Simulation summary

r2SCAN+rVV10 predicts that VCl2·2H2O [P21] has a magnetic moment of 0.0 μB/atom.

r2SCAN+U predicts that MnPd2F6 [P2] has a density of 5.26 g/cm³ and an energy above competing phases of 30 meV/atom.

r2SCAN+rVV10 predicts that tetragonal manganese chromate [I4$_{1}$md, #109] has a formation energy of -2.1 eV/atom.

HSE06 predicts that monoclinic TiBiCsS$_{4}$ [P2$_{1}$, #4] has a computed least direct gap of 2.89 eV.

PBEsol+DMFT at 600 K with a fixed double counting, paramagnetic predicts that rhombohedral CoLa [R-3m, #166] (double counting: fixed, kelvin: 600) has a paramagnet's gap by DMFT of 0.0 eV, a mass enhancement by DMFT of 1.5, an electronic heat capacity coefficient γ by DMFT, per formula unit of 13.4 mJ/(mol K²), a paramagnet's largest lasting local moment along one axis by DMFT of 0.4 μB and a largest instantaneous local moment along one axis by DMFT of 1.51 μB.

r²SCAN gives tetragonal Fe$_{3}$LiAs$_{2}$ [P4mm, #99] a volume of 14 Å³/atom.

PBE gives orthorhombic barium hydroxide [P2$_{1}$2$_{1}$2$_{1}$, #19] a formation energy of -1.8 eV/atom. When Ba(OH)2 (P21/c) is measured, the formation enthalpy is -946.5 kJ/mol.

HSE06 predicts that trigonal SnYCaN$_{3}$ [P3m1, #156] has a computed band gap of 2.7 eV.

HSE06 gives trigonal Au$_{3}$CsS$_{2}$ [P-3m1, #164] a computed least direct gap of 3.05 eV.

PBE against the same mixture gives Cs2SrF4 [I4/mmm] (compare: mixture) an energy in PBE above the mixture of its competing phases of 4 meV per atom.

rev-vdW-DF2 predicts that hexagonal ScCsI3 [P63/mmc] has a formation energy of -1.4 eV/atom.

r2SCAN+U predicts that Li2Cr3RuO8 [P4332] has a density of 4.61 g/cm³ and an energy above competing phases of -9 meV/atom.

r²SCAN gives rhombohedral NiCo$_{9}$ [R-3m, #166] a magnetic moment of 1.7 μB/atom.

PBE predicts that orthorhombic BeMnTi [Cmcm, #63] has a density of 5.26 g/cm³, an energy above competing phases of -3 meV/atom, a cohesive energy of 4.54 eV/atom and a states at Fermi level of 0.69 per eV per atom.

PBE predicts that hexagonal GaZnLi$_{3}$Ge$_{4}$ [P6$_{3}$mc, #186] has a volume of 18 Å³/atom.

r²SCAN predicts that SmHg2 [P6/mmm] has a formation energy of -0.5 eV/atom.